Computed values

Mg2Zn2Mo5N9 [R3m] was studied in r2SCAN, where its heat of formation equals -0.7 eV/atom.
tetragonal CaYTe2 [P4/mmm] was studied in PBEsol, where its ρph(300 K) along the most conductive axis equals 21.93 uOhm cm, its maximum-to-minimum directional resistivity ratio equals 1.35, its resistivity due to phonon scattering at 77 K, calculated with Ziman's formula equals 5.32 uOhm cm, its phonon-limited temperature coefficient of resistivity α (300 K) equals 0.35 % per K, its electron momentum relaxation time at 300 K (Drude model) equals 10.0 fs and its unscreened plasma energy ħω_p calculated with the PBEsol functional equals 4.29 eV.
NaPrNi2O6 [R32] was studied in r2SCAN, where its heat of formation equals -1.6 eV/atom.
triclinic Li5NdB16O28 [P1] was studied in r2SCAN (remark: 4f levels left out), where its calculated energy band gap equals 5.2 eV.
Within r2SCAN, tetragonal Na9Li16Lu6Ir5 [P4mm] (remark: the magnetic order is undecided) is found to have a highest magnetic moment on any atom of 0.22 Bohr magnetons, a magnetization of 0.00 T and a magnitude of the spin polarisation P at the Fermi energy of 1 %.
rhombohedral RbYSe2 [R-3m] was studied in HSE06, where its calculated energy band gap equals 2.8 eV.
Within r²SCAN+rVV10, hexagonal BaPt [P63/mmc] is found to have an atomic volume of 30 Å³/atom. Experimentally, BaPt (P63/mmc) has a volume of 30.01 Å³/atom (293 K, diffraction).
AcReN3 [Pm-3m] was studied in PBEsol, where its electron-phonon-coupling-weighted log-average phonon energy equals 25.1 meV, its intrinsic London penetration depth equals 46 nm, its intrinsic coherence length ξ0 equals 211 nm, its superconducting gap variation over the Fermi surface equals 25 % and its λ × mean-squared phonon energy equals 982 meV².
Within HSE06, rhombohedral GeSb2Te4 (GST124) [R3m] is found to have a calculated energy band gap of 0.4 eV.
trigonal TeSe [P3221] was studied in HSE06, where its calculated direct band gap equals 1.24 eV. Experimentally, Se0.5Te0.5 (alloy, P3121) has an optical gap of 0.75 eV (approximate, nominal composition, optical absorption).
Within r²SCAN+rVV10, tetragonal KMn2PSe [I4mm] is found to have a m*_DOS,e of 2.45 m_e, an effective electron mass mn* in the direction of lowest mass of 1.55 m_e, a m*e along the heaviest axis of 1.84 m_e, a CB to CB+1 separation ΔE at the CBM k-point of 0.28 eV, a hole density-of-states effective mass of 1.70 m_e and an effective hole mass mh* along the direction of smallest mass of 0.32 m_e.
Within r²SCAN+rVV10, tetragonal CrSe (chromium(II) selenide) [P42/mmc] is found to have an effective hole mass mh* along the direction of largest mass of 1.33 m_e, a vertical energy spacing from the valence band edge to the next band below of 0.39 eV, a minimum energy separation to the next conduction band for states near the CBM of 0.06 eV and a minimum energy spacing between the highest and second-highest valence bands near the band edge of 0.30 eV.